Computed values

At the DFT-PBE level, AlGa2ScO6 (R3, no. 146) shows a m_e* of 0.37 m0. At the DFT-PBE level, Al3InO6 (Pm, no. 6) shows an atomic volume of 11.2 Å³ per atom. At the PET-OMat-S (machine-learned potential) level, Nb4Pt3P8 (P-4m2) shows an E_f of -0.47 eV per atom. At the DFT-PBE level, AgLiF2 (Pmn2_1, no. 31) shows a D_calc of 4.661 g/cm^3, a nearest-neighbor distance averaged over all atoms of 1.988 Å, a unit-cell parameter a of 3.143 Å, a b of 6.801 Å, a cell length c of 5.093 Å and a shortest distance between silver and a neighbouring atom of 2.317 Å. According to HSE06@PBE, Zr2LaNaO6 (Pmm2, no. 25) has a calculated minimum vertical band gap of 5.772 eV. At the PET-OMat-S (machine-learned potential) level, C14 Mn2Zr (uniaxial strain ε = -0.75% along [11-20]) shows an atomic volume of 14.3 Å³ per atom. In experiments on unstrained Bi (arsenic structure, R-3m), the density is 9.75 g/cm³. In experiments on unstrained Bi (rhombohedral, R-3m), a = 4.546, c = 11.862 Å (298 K, hexagonal axes). According to DFT-PBEsol, rhombohedral bismuth (R-3m, no. 166) (uniaxial strain ε = -3% along [1-100]) has a unit-cell parameter a of 4.433 Å, a cell length c of 11.79 Å, a D_calc of 10.19 g/cm^3, a nearest-neighbor distance averaged over all atoms of 3.055 Å, a shortest Bi nearest-neighbour distance of 3.055 Å and a longest Bi–X distance (X = first-shell neighbor) of 3.450 Å. Experimentally, unstrained Fe (Im-3m) has a volume of 11.78 Å³/atom (diffraction). At the EAM (force field) level, iron (Fe) (I4/mmm, no. 139) (-1% (001) biaxial strain) shows an atomic volume of 12.1 Å³ per atom. At the DFT-PBE level, Mn2TiP12 (C2/c, no. 15) shows a net spin moment of 0.03 μ_B/atom. According to DFT-PBE, LuAP (LuAlO3) (I4/mcm, no. 140) (remark: doubtful: it includes the strain energy of another functional's geometry) has an E_f of -3.12 eV per atom. At the DFT-PBE level, TaZrC2 (P4/mmm, no. 123) (+1.6% (001) biaxial strain, out-of-plane dimension fixed) shows a density of states N(E) averaged over approximately E_F ± 0.2 eV of 0.294 states/eV per atom, a mean Fermi velocity ⟨v_F⟩ of 7.404 10⁵ m/s, a strain energy E_s of 12.17 meV/atom and an average in-plane stress (tensile positive) of 10.03 GPa. According to rVV10, MoWTe4 (P-6m2, no. 187) has an E_f of -0.07 eV per atom.